How well do first-principles methods describe Ca2AuN (Cmcm)?

### Volume
| source | value | notes |
|---|---|---|
| measured | 19.89 Å³/atom | diffraction |
| PBEsol | 19.17 Å³/atom | calculated |
| PET-OMAD-S (machine-learned potential) | 19.09 Å³/atom | calculated |
| PBE | 20.11 Å³/atom | calculated |
| r2SCAN+rVV10 | 19.36 Å³/atom | calculated |
| WC | 19.11 Å³/atom | calculated |
| PBEsol+D3 | 18.83 Å³/atom | calculated |
| PET-OMat-S (machine-learned potential) | 20.19 Å³/atom | calculated |
| r2SCAN | 19.66 Å³/atom | calculated |
| SG4 | 19.24 Å³/atom | calculated |
| PET-MAD-S 1.6 (machine-learned potential) | 19.76 Å³/atom | calculated |
| r2SCAN+D4 | 19.45 Å³/atom | calculated |